Computed values

| formula | symmetry | case | method | remark | theoretical Eg [eV] | lab value |
|---|---|---|---|---|---|---|
| Ba2CdB2O6 | C2/m | - | r²SCAN | - | 3.96 | - |
| SrCaHgF6 | Imm2 | - | HSE06 | - | 5.06 | - |
| MgZnO2 | I-42d | - | r²SCAN0+SOC | - | 4.82 | MgZnO2 (alloy, P63mc): band gap 4.5 eV (film) |
| MgZn2SSe2 | Immm | - | PBEsol | - | 0.00 | - |
| Sr2ZnSi3 | Cm | in the Sr2ZnAl3 lattice | mBEEF | - | 0.00 | - |
| Ca2RhCuGa | Imm2 | at 1.5 GPa | HISS | - | 0.00 | - |
| Sr2AgAu4Sb3 | P-4m2 | - | vdW-DF-cx | - | 0.00 | - |
| WTaN2 | P3m1 | - | HISS+SOC | - | 0.00 | - |
| TaCuSe2 | P63mc | - | HISS | doubtful | 0.39 | - |
| HfTi5C6 | P-3m1 | - | HSEsol | - | 0.00 | - |
| Cd2HfO4 | C2/m | - | HSE06 | - | 3.27 | - |
| Ba3SiO5 | P-43m | - | r²SCAN+D4 | - | 3.47 | - |
| MgZn4Se5 | R3m | - | B3LYP+SOC | - | 2.37 | - |
| B2 TiCu | - | in the TiRu lattice | PBEsol | - | 0.00 | - |
| MgZnSn2As4 | I-4 | - | HSE12s+SOC | - | 0.91 | - |
| ZnAlInO4 | Imma | - | HSE06 | - | 3.87 | - |